Crystal	Space group	System	Functional	Remark	top zone-centre optical mode [cm^-1]	measured
ordered Cs₁.₅K₀.₅AuAs₀.₅P₀.₅	Pm, #6	(001) biaxial strain, ε = +1%	GGA-PBEsol	without LO-TO splitting	295	-
Ta2Mo2CN3	Pmm2	-	GGA-PBEsol	without LO-TO splitting	672	-
ZnCN₂	I-42d, #122	under uniaxial strain of -1.5% in the [110] direction	r²SCAN	without LO-TO splitting	2112	-
trigonal NbLiO₃	-	(0001) biaxial strain, ε = +0.5%	r²SCAN	without LO-TO splitting	887	unstrained NbLiO3 (R-3): highest zone-centre phonon 738 cm⁻¹ (powder, Raman scattering)
MoAs₂	C2/m, #12	under uniaxial strain of +3% in the [001] direction	GGA-PBEsol	without LO-TO splitting	308	-
TeO₃	R-3c, #167	-	GGA-PBEsol	without LO-TO splitting	797	-
CdBa₂B₂O₆	C2/m, #12	under uniaxial strain of +1% in the [010] direction	GGA-PBEsol	without LO-TO splitting	1217	-
Pb2CdI6	P-31m	-	rVV10	without LO-TO splitting	114	-
InFrO₂	I-42d, #122	-	PET-MAD-S 1.6 (machine-learned potential)	without LO-TO splitting	666	-
ordered CdS₀.₂Te₀.₈	I-4, #82	[001], [110] shear strain component = +3.38%	r²SCAN	without LO-TO splitting	252	-
Al₂In₅P₄As₃	R3m, #160	(0001) biaxial strain, ε = +1.6%	HSE	without LO-TO splitting	437	-
Ga₂NSb	Pmc2₁, #26	under 8 GPa	r²SCAN	without LO-TO splitting	619	-
InYSe₂	Amm2, #38	-	SevenNet-0 (machine-learned potential)	without LO-TO splitting	141	-
PtPdCa₂N₂	Pmmm, #47	-	SevenNet-l3i5 (machine-learned potential)	without LO-TO splitting	858	-
YSi2	P6/mmm	-	r²SCAN	without LO-TO splitting	409	-
rock-salt CaO	Fm-3m, #225	(111) plane strained biaxially by +1.6%, remaining dimensions unchanged	r²SCAN	without LO-TO splitting	261	unstrained CaO (Fm-3m): highest zone-centre phonon 295 cm⁻¹ (infrared dielectric response)
rock-salt ScN	-	(110) plane strained biaxially by +3%, remaining dimensions unchanged	HSE	without LO-TO splitting	267	ScN (Fm-3m): highest zone-centre phonon 340.7 cm⁻¹ (film, spectroscopic ellipsometry)
ordered Mg₀.₂₅Cd₀.₇₅Se₀.₂₅Te₀.₇₅	P3m1, #156	under uniaxial strain of +1.5% in the [11-20] direction	GGA-PBEsol	without LO-TO splitting	260	-
ordered MgSiP₀.₅Sb₀.₅As	C2, #5	(001) biaxial strain, ε = +1.5%	GGA-PBEsol	without LO-TO splitting	438	-
HfTi5Mo2Ga4	C2/m	+1.6% biaxial strain in the (001) plane	r²SCAN	without LO-TO splitting	293	-
chalcopyrite InAgSe₂	I-42d, #122	under uniaxial strain of -3% in the [110] direction	PET-OMAD-S (machine-learned potential)	without LO-TO splitting	204	unstrained InAgSe2 (I-42d): highest zone-centre phonon 219 cm⁻¹ (single crystal, polarised far-infrared reflectivity at room temperature)
GaTiB	P-6m2, #187	(0001) biaxial strain, ε = -0.5%	MACE-MPA-0 (machine-learned potential)	without LO-TO splitting	645	-
In₂MgSe₂Te₂	P1, #1	-	GGA-PBEsol	without LO-TO splitting	279	-
C11b AlCr₂	-	(110) biaxial strain, ε = -1.6%	HSE	without LO-TO splitting	445	-
VHf₂S₃Se₃	P3m1, #156	same cell size and shape as Hf₂SnS₃Se₃	rVV10	without LO-TO splitting	288	-
Mo₂Ti₃	R-3m, #166	-	EAM (force field)	without LO-TO splitting	299	-
Mo₂YLaN₆	Amm2, #38	(010) biaxial strain, ε = -0.75%	r²SCAN	without LO-TO splitting	949	-
AgSF₆	Fm-3m, #225	-	PET-MAD-S 1.6 (machine-learned potential)	without LO-TO splitting	568	-
SnSc₂	P6₃/mmc, #194	-	r²SCAN	without LO-TO splitting	242	-
Sr4La2AlInO2	I4/mmm	on the lattice of Ca4La2AlInO2	r²SCAN	without LO-TO splitting	431	-
SrPdP	P-6m2	-	SevenNet-0 (machine-learned potential)	without LO-TO splitting	198	-
TaRb₃SeTe₃	R3m, #160	same cell size and shape as K₃TaSeTe₃	GGA-PBEsol	without LO-TO splitting	281	-